{"formula": "NaLaS2", "sg": "R-3m", "xc": "r2SCAN+rVV10", "cell volume per atom [Å^3/atom]": 25}
{"formula": "CaSc2I6", "sg": "P312", "xc": "r2SCAN+rVV10", "cell volume per atom [Å^3/atom]": 37}
{"formula": "LaPd2Ge2", "sg": "P4/nmm", "case": "ISPIN = 1", "xc": "r2SCAN", "cell volume per atom [Å^3/atom]": 20}
{"formula": "ordered Mg0.25Zn0.75Se", "sg": "I-42m", "xc": "HSE06", "cell volume per atom [Å^3/atom]": 24}
{"formula": "beta-SrCN2", "xc": "HSE06", "cell volume per atom [Å^3/atom]": 17, "measured": "volume 17.12 Å³/atom (293 K, diffraction)"}
{"formula": "Ce2MgOs", "sg": "P4/mmm", "xc": "r2SCAN", "cell volume per atom [Å^3/atom]": 24}
{"formula": "B19 MoIr", "sg": "Pmma", "xc": "PBE", "cell volume per atom [Å^3/atom]": 15, "measured": "volume 14.64 Å³/atom (diffraction)"}
{"formula": "FeB-type HfB", "sg": "Pnma", "xc": "r2SCAN", "cell volume per atom [Å^3/atom]": 13}
{"formula": "Mo4CrGeB2", "sg": "I4/mcm", "case": "ISPIN = 1", "xc": "r2SCAN", "cell volume per atom [Å^3/atom]": 12}
{"formula": "TaO2F", "sg": "Pmma", "xc": "r2SCAN", "cell volume per atom [Å^3/atom]": 15}
{"formula": "Zr2FeCoSb2", "sg": "P-4m2", "xc": "PBE", "cell volume per atom [Å^3/atom]": 19}
{"formula": "Fe2MoO5(OH)", "sg": "P1", "xc": "r2SCAN+U", "cell volume per atom [Å^3/atom]": 12}